Crystal, Space group, System, Functional, Remark, Result, observed
LiBa2Ca2N3, "P3m1, no. 156", -, rev-vdW-DF2, -, V/N 21.0 Å3/atom, -
FeGe2S5, C2221, -, r²SCAN, -, mass per unit volume 3.39 g/cm^3; E_compound − E_competing phases 28 meV atom⁻¹; atomisation energy per atom 3.81 eV/atom, -
Ba2AuBi, "I4/mmm, no. 139", -, HSE, -, calculated Eg (direct) 0.79 eV, -
Mg2CrO4, "Fd-3m, no. 227", -, GGA-PBE, -, maximum local magnetic moment 1.49 Bohr magnetons; saturation magnetisation μ_0M_s 0.00 T; energy of the lowest non-ferromagnetic order relative to the ferromagnetic state -3 meV per magnetic atom, -
Y2MgGeO6, "P21/c, no. 14", -, an optimally tuned hybrid with spin-orbit coupling, -, calculated band gap 7.63 eV, -
Cr2SeS2, "P-1, no. 2", -, r²SCAN, -, total magnetic moment per atom 0.00 μ_B/atom, -
Sc4Ni3Al4Si4, "I4/mmm, no. 139", -, GGA-PBE, -, ΔEf -0.65 eV/atom, -
AgCa2InSe4, "Cmmm, no. 65", -, HSE, -, calculated Eg (direct) 0.88 eV, -
Cu2IO6, "P42/mnm, no. 136", -, r²SCAN+rVV10, -, V/N 10.4 Å3/atom, -
TlI-type AgCl, -, -, HSEsol, -, V/N 19.7 Å3/atom, AgCl (Fm-3m): volume = 21.33 Å³/atom (diffraction)
KLi2Sb, "Pmmn, no. 59", -, HSE, -, V/N 27.5 Å3/atom, -
BiIrSe, "P213, no. 198", -, DD-r²SCANH with spin-orbit coupling, -, energy by which the lowest direct gap exceeds the band gap with the DD-r2SCANH functional 0.44 eV, -
NiC6I2, "R-3m, no. 166", -, r²SCAN+rVV10, the magnetic order is undecided, maximum local magnetic moment 1.45 Bohr magnetons; saturation magnetisation μ_0M_s 0.15 T; magnitude of the spin polarization at the Fermi level 85 %; energy of the lowest non-ferromagnetic order relative to the ferromagnetic state 0.0 meV per magnetic atom, -
Mn2CuGa, P4/nmm, compare: mixture, RPBE, -, RPBE band gap 0.00 eV, -
K4Cu3F8, "I4/mmm, no. 139", -, r²SCAN, the magnetic order is undecided, total magnetic moment per atom 0.07 μ_B/atom, -
YSI, "Pmmn, no. 59", -, r²SCAN+D3, -, mass per unit volume 4.01 g/cm^3; E_compound − E_competing phases -9 meV atom⁻¹, YSI (hexagonal): density = 4.03 g/cm³ (X-ray density)